How well do first-principles methods describe Au3Sb2F18 (P21/c)?

Volume
- calculated, r2SCAN+rVV10: 13.92 Å³/atom
- expt.: 14.48 Å³/atom (diffraction)